Computed values

crystal & symmetry & system & functional & remark & result & lab value \\
\hline
NbW3S8 & Pmm2 & +1% biaxial strain in the (010) plane, other dimensions held & PBE+D3(BJ) & - & calculated band-gap energy 0.00 eV & - \\
NaF & P63/mmc & - & DFT (PBE) & - & volume 15.6 Å^3/atom & NaF (Fm-3m): volume 12.44 Å³/atom (303 K, diffraction) \\
Hf3ZrO8 & P1 & biaxial ε∥ = +1.5%, (001) plane & HSE06@PBE & - & calculated minimum vertical band gap 6.233 eV & - \\
NbTi2Si2Ge & P2/m & biaxial ε∥ = +1.5%, (001) plane & PET-MAD-S 1.6 (machine-learned potential) & - & energy relative to the unstrained structure 4.636 meV/atom; average of the two in-plane principal stresses (tension taken as positive) 3.201 GPa & - \\
CdCl2 & - & two-dimensional structure & PBE+D3(BJ) & - & electron affinity χ 4.00 eV & - \\
Ru2Ni & P63/mmc & - & SevenNet-l3i5 (machine-learned potential) & - & volume 13.4 Å^3/atom & - \\
MoPtSe4 & P-6m2 & - & DFT-LDA & - & electronic DOS in a window of about ±0.2 eV centered on the Fermi energy 0.510 states/eV per atom & - \\
Ni4AgCuSn2 & P4/mmm & +0.5% uniaxial strain along [100] & DFT (PBE) & - & electronic DOS in a window of about ±0.2 eV centered on the Fermi energy 0.630 states/eV per atom & - \\
Sr2AsF & P4/mmm & - & DFT-LDA & - & calculated band-gap energy 0.00 eV & - \\
SnGeSi6 & P-42m & at 6 GPa & B3LYP & - & calculated band-gap energy 1.26 eV & - \\
ScTaO4 & P21 & - & MACE-MPA-0 (machine-learned potential) & - & volume 11.2 Å^3/atom & - \\
eitelite Na2MgC2O6 & - & - & DFT (PBE) & without LO-TO splitting & top zone-centre optical mode 1405 cm^-1 & - \\
W6PtCo & Pm-3 & - & EAM (force field) & - & shear modulus (VRH average) 123.0 GPa; Young's modulus (Voigt–Reuss–Hill average) 320.4 GPa; elastic tensor component C11 509.7 GPa; elastic tensor component C12 151.5 GPa; elastic tensor component C44 95.21 GPa & - \\
Cd5Zn3SSe7 & R3m & - & DFT (PBEsol) & - & electron band mass 0.07 m_e & - \\
Co3Ni4Cu3 & P3m1 & -2% biaxial strain in the (0001) plane & EAM (force field) & - & volume 11.0 Å^3/atom & - \\
Hf2CAl & Imm2 & - & DFT (PBEsol) & - & electronic DOS in a window of about ±0.2 eV centered on the Fermi energy 0.594 states/eV per atom; Fermi velocity averaged over the Fermi surface 2.927 10⁵ m/s & - \\
Ge & Pm-3m & pressurized to 10 GPa & DFT (PBEsol) & - & incompressibility 125 GPa & Ge (Fd-3m) at ambient pressure: bulk modulus 75.2 GPa (single crystal, 298 K, from single-crystal stiffnesses) \\
LaH2F & P6/mmm & - & r2SCAN meta-GGA & - & electron band mass 1.63 m_e & - \\
alpha-berlinite (AlPO4) & - & pressurized to 20 GPa & HSE06 hybrid DFT & - & calculated band-gap energy 8.20 eV & AlPO4 (phase not stated) at ambient pressure: optical gap 8.1 eV \\
In & I41/amd & - & vdW-DF-cx & - & electronic DOS in a window of about ±0.2 eV centered on the Fermi energy 0.546 states/eV per atom; Fermi velocity averaged over the Fermi surface 12.87 10⁵ m/s & - \\
PdAuSn8 & C222 & - & revTPSS & doubtful & electronic DOS in a window of about ±0.2 eV centered on the Fermi energy 0.437 states/eV per atom & - \\
WMoN2 & Pmm2 & biaxial ε∥ = -3%, (100) plane & DFT (PBE) & doubtful: the k-mesh, or the interpolation on it, may be too coarse & electronic DOS in a window of about ±0.2 eV centered on the Fermi energy 0.521 states/eV per atom & - \\
In4AsSb3 & Cmmm & - & DFT-LDA & - & electronic DOS in a window of about ±0.2 eV centered on the Fermi energy 0.542 states/eV per atom & - \\
WZrS3Se & P3m1 & at 2 GPa & DFT (PBEsol) & - & calculated band-gap energy 0.00 eV & - \\
CuIn2GeO6 & P-6m2 & biaxial ε∥ = -2.4%, (0001) plane & CHGNet 0.3.0 (machine-learned potential) & - & volume 12.0 Å^3/atom & - \\
AlB3P4 & C2/m & - & r2SCAN+D3(BJ) & - & mean distance between the P site and its first-shell neighbors 1.871 Å & - \\
TaMo & Pm-3m & biaxial ε∥ = +1.5%, (111) plane & DFT (PBE) & - & minimum optical phonon frequency ω_min at the Γ point (imaginary modes negative) 212.3 cm^-1 & - \\
TiO2-B & - & -1.5% uniaxial deformation along [010] & GFN1-xTB (tight binding) & - & calculated band-gap energy 2.09 eV & TiO2 (TiO2 (B), C2/m): band gap 3.0 eV (n-type) \\
ZnSO4 & I-4 & - & TPSS & - & calculated minimum vertical band gap 5.304 eV & - \\
cubic Laves phase ZrNi2 & - & - & DFT (PBEsol) & - & mass per unit volume 8.533 g/cm3; mean distance to the closest neighbouring atom 2.570 Å; unit cell dimension a 6.874 Å; average of the 6 shortest interatomic distances from the Ni site 2.430 Å & a = 6.915 Å (diffraction) \\
Sr2VGaO5 & Ima2 & - & r2SCAN meta-GGA & - & maximum atom-resolved spin moment 1.780 μ_B & - \\
NiAs-type MoN & P63/mmc & (11-20)-plane biaxial strain: +2.25%, cell clamped out of plane & PET-OMAD-S (machine-learned potential) & - & energy relative to the unstrained structure 24.59 meV/atom; average of the two in-plane principal stresses (tension taken as positive) 17.18 GPa & - \\